DFT results

ordered Ta$_{0.5}$Nb$_{0.5}$C in P4/mmm / SevenNet-0 (machine-learned potential) / mean atomic volume: 11.3 Å³ per atom
In$_{2}$AlP$_{2}$As in P3m1, 6 GPa / GFN1-xTB (tight binding) / mean atomic volume: 22.9 Å³ per atom
Ba$_{2}$PbAs$_{2}$ in Cmc2$_{1}$ / PBEsol / mean atomic volume: 32.8 Å³ per atom
Ni$_{6}$SbTe$_{2}$ in I4mm, +1% (110) biaxial strain / LDA / mean atomic volume: 14.6 Å³ per atom
LiYAgP$_{2}$ in Pmmm, +2% uniaxial deformation along [010] / vdW-DF-cx / mean atomic volume: 17.3 Å³ per atom
Cs in Im-3m, -1.6% uniaxial strain along [001] / r²SCAN / mean atomic volume: 122.8 Å³ per atom; vs experimental value: unstrained Cs (Im-3m): volume 110.45 Å³/atom (5 K, diffraction)
BaCd$_{2}$CSe in P3m1 / PBE / mean atomic volume: 24.4 Å³ per atom
HfZr2TiN2 in Amm2 / PBEsol / mean atomic volume: 14.6 Å³ per atom
stannite Cu2CdSnSe4 in I-42m, -1.6% biaxial strain in the (001) plane / PET-OMAD-S (machine-learned potential) / mean atomic volume: 23.7 Å³ per atom; vs experimental value: unstrained Cu2CdSnSe4 (I-42m): volume 24.26 Å³/atom (diffraction)
B$_{5}$N$_{2}$Sb$_{3}$ in Imm2 / PBE / mean atomic volume: 12.7 Å³ per atom
orthorhombic Cd$_3$Co$_2$Er in Cmcm, #63 / PBE / mean atomic volume: 18.9 Å³ per atom
Cd3S2Se in I4/mmm / LDA / mean atomic volume: 20.0 Å³ per atom